PBEsol run on TiH (I-4m2) finished: cell volume per atom = 9.5 Å³/atom
r2SCAN run on Mn6Lu5C9 (I-43m) finished: cell volume per atom = 12.5 Å³/atom
r2SCAN run on MnTlO3 (Pnma) finished: cell volume per atom = 11.3 Å³/atom
r2SCAN run on SrCaAu2Si2 (P-3m1) finished: cell volume per atom = 23.2 Å³/atom
r2SCAN+U run on CrSrO3 (Pm-3m) finished: cell volume per atom = 11.2 Å³/atom
r2SCAN+rVV10 run on TiCCl4F4 (P-1) finished: cell volume per atom = 18.6 Å³/atom
PBE run on VAlO4 (P6422) finished: cell volume per atom = 17.4 Å³/atom
r2SCAN+rVV10 run on KCdP (P4/nmm) finished: cell volume per atom = 25.3 Å³/atom
PBE run on AlMnTi2 (F-43m) finished: cell volume per atom = 15.2 Å³/atom
HSE06 run on Cu2Ti3O7 (P-1) finished: cell volume per atom = 11.2 Å³/atom
r2SCAN run on Cs2Be2(SO4)3 (Cm) finished: cell volume per atom = 16.4 Å³/atom
r2SCANh run on M-TaYO4 (C2/c) finished: cell volume per atom = 12.2 Å³/atom [observed: TaYO4 (P2/c): volume 12.21 Å³/atom (diffraction)]
r2SCAN run on RbAlF4 (I4/mcm) finished: cell volume per atom = 13.7 Å³/atom [observed: RbAlF4 (P4/mbm): volume 13.84 Å³/atom (diffraction)]
r2SCAN run on CrLaC2 (Amm2) finished: cell volume per atom = 14.8 Å³/atom
r2SCAN+rVV10 run on Cs5I4Br (P4/m) finished: cell volume per atom = 45.1 Å³/atom
r2SCAN run on LaGaB2O6 (R-3c) finished: cell volume per atom = 11.0 Å³/atom
r2SCAN+rVV10 run on Al2CdTe4 (I-42m) finished: cell volume per atom = 32.0 Å³/atom
r2SCAN+U+rVV10 run on Cs2AgMnCl6 (P4/mmm) finished: cell volume per atom = 26.4 Å³/atom
PBE run on Fe4HoGe2 (Pnnm) finished: cell volume per atom = 14.4 Å³/atom
r2SCAN run on Li2RhP (P63/mmc) finished: cell volume per atom = 13.8 Å³/atom
r2SCAN+rVV10 run on sulvanite-type TaCu3Se4 (P-43m) finished: cell volume per atom = 22.1 Å³/atom
r2SCAN run on NiMg6LiO8 (P4/mmm) finished: cell volume per atom = 9.1 Å³/atom
r2SCAN run on SrSi2 (Cmmm) finished: cell volume per atom = 23.1 Å³/atom [observed: SrSi2 (P4332): volume 23.26 Å³/atom (diffraction)]
r2SCAN+U run on CoAuF6 (I4/m) finished: cell volume per atom = 16.3 Å³/atom
r2SCAN run on NpPt15Al4 (P4/mmm) finished: cell volume per atom = 15.3 Å³/atom
r2SCAN run on FeCaO2 (P-421m) finished: cell volume per atom = 12.5 Å³/atom [observed: FeCaO2 (P4/mmm): volume 12.69 Å³/atom (diffraction)]
r2SCAN+U run on MnO (P42/mnm) finished: cell volume per atom = 13.9 Å³/atom [observed: MnO (Fm-3m): volume 10.97 Å³/atom (diffraction)]
r2SCAN run on TaOsGe (F-43m) finished: cell volume per atom = 18.0 Å³/atom
r2SCAN run on CaGe2Cl4 (P-3m1) finished: cell volume per atom = 29.4 Å³/atom
r2SCAN+rVV10 run on HgBO2 (P-1) finished: cell volume per atom = 14.1 Å³/atom
r2SCAN run on AlFeNaH6 (F-43m) finished: cell volume per atom = 8.4 Å³/atom
r2SCAN run on V5Al3N (P63/mcm) finished: cell volume per atom = 13.0 Å³/atom